Within r2SCAN, hexagonal PtNi₄In in P6̄m2 (remark: doubtful: it includes the strain energy of another functional's geometry) is found to have a formation energy per atom of 0.04 eV/atom.
Within GFN1-xTB (tight binding), rhombohedral SiGe₈C in R3m is found to have a V/N of 21.8 Å^3/atom.
orthorhombic Ga₃AlPBi₃ in Pmm2 was studied in PET-MAD-S 1.6 (machine-learned potential), where its V/N equals 28.8 Å^3/atom.
Within BEEF-vdW, monoclinic Ba₂LuBiO₆ in C2/m is found to have a formation energy per atom of -2.53 eV/atom.
rhombohedral Mg₂YAsO₆ in R3 (R3-ordered, unlike-pair fraction 46%) was studied in PBEsol, where its V/N equals 10.5 Å^3/atom.
Within PBEsol, monoclinic Li₄CdN₂ in C2/m (remark: doubtful: it relaxed to a cell whose proportions differ from the given one's by over 8%) is found to have an elastic stiffness c13 of 27.74 GPa, an elastic stiffness c33 of 220.1 GPa, an elastic stiffness c44 of 32.35 GPa, a 50th-percentile optical transition energy of 3.595 eV, a Poisson's ratio ν_H in the Hill approximation of 0.239 and an isotropic aggregate V_P of 5.817 km/s.
triclinic AlSe₂ in P1̄ (in the AlS₂ lattice) was studied in PBEsol+D3(BJ), where its calculated E_g (direct) equals 1.177 eV.
orthorhombic CuSiO₃ in Pmma (-1.6% (001) biaxial strain) was studied in HSE06+D3(BJ) (remark: not the ground state), where its calculated electronic band gap equals 3.76 eV. Experimentally, unstrained CuSiO3 (dehydrated dioptase, R-3) has a band gap of 3.52 eV (powder, 300 K, UV-VIS reflectance).